DFT results

With LDA, we obtain for Sc3B4 in Immm a density of states within about 0.2 eV of the Fermi level of 0.564 states/eV per atom.
Calculations on CdMg3SSeTe2 in No. 8 with vdW-DF2 yield a mean electron effective mass of 0.17 m_e.
Calculations on Ag2GaScSe2Te2 in No. 5 with r²SCAN+D3(BJ)-ATM yield a formation energy of -0.7 eV/atom.
With LDA, we obtain for B2S4Sr in No. 66 a theoretical band gap of 2.3 eV.
With HSEsol, we obtain for NbPdWZr in No. 71 (+2% strain along the [010] axis, no transverse cell relaxation) a density of states within about 0.2 eV of the Fermi level of 0.625 states/eV per atom, an energy relative to the unstrained cell of 5.627 meV/atom and a uniaxial stress, positive in tension of 4.932 GPa.
Calculations on MnGa4 in Im-3m (at 2 GPa) with MACE-MPA-0 (machine-learned potential) yield a volume of 17 Å³/atom.
Calculations on monoclinic HfO2 in No. 14 (shear strain of +2.25% between the [001] and [010] directions) with PBEsol (remark: without LO-TO splitting) yield a highest zone-center phonon frequency of 757 cm-1. When unstrained HfO2 (P21/c) is measured, the highest zone-centre phonon is 773 cm⁻¹ (Raman scattering).
With MACE-MPA-0 (machine-learned potential), we obtain for Ba2O5Y2 in No. 46 a bulk modulus of 84 GPa.